Simulation summary

r²SCAN gives BeZnCd2Se4 (P-42m) a low-frequency dielectric constant of 9.7.
PBEsol gives RbCaCO3F (P-6m2) (keeping the RbSrCO3F lattice) a low-frequency dielectric constant of 13.7.
r²SCAN predicts that ordered Ba0.75Sr0.25C2 (C2) has a low-frequency dielectric constant of 9.7.
r²SCAN gives K2Li2ZrTe4 (C222) a low-frequency dielectric constant of 10.6.
PBEsol gives NaInSnO4 (I-4) a low-frequency dielectric constant of 6.7.
PBEsol predicts that MgTlBiCl6 (P312) (+2.4% equibiaxial strain in (11-20)) has a low-frequency dielectric constant of 11.7.
PBEsol predicts that ordered Sc0.4Al0.6N (Imm2) has a low-frequency dielectric constant of 10.9. When Sc0.4Al0.6N (wurtzite, P63mc) is measured, the static permittivity is 19 (film, in the basal plane, resonator static capacitance fitted with FEM).
PBEsol gives CuNbO3 (C2/m) (remark: doubtful) a low-frequency dielectric constant of 18.6.
PBEsol predicts that Cs2PbZn2Se4 (C2/m) has a low-frequency dielectric constant of 16.6.
PBEsol gives Mg6ZnO7 (R-3m) a low-frequency dielectric constant of 11.6.
r²SCAN gives NaInGeF6 (P312) a low-frequency dielectric constant of 11.0.
PBEsol predicts that SrPdH4 (Immm) has a low-frequency dielectric constant of 12.5.
r²SCAN predicts that Cd2MgZn3O6 (P1) (remark: doubtful) has a low-frequency dielectric constant of 9.3.
PBEsol predicts that orthorhombic barium disilicide (+0.5% uniaxial deformation along [001]) (remark: doubtful) has a low-frequency dielectric constant of 20.4.
PBEsol gives MgGa2S3Se (P1) (keeping the CdGa2S3Se lattice) a low-frequency dielectric constant of 8.8.
PBEsol gives baddeleyite-type NbNO (P21/c) (+1.5% biaxial strain in the (010) plane, other dimensions held) a low-frequency dielectric constant of 32.1.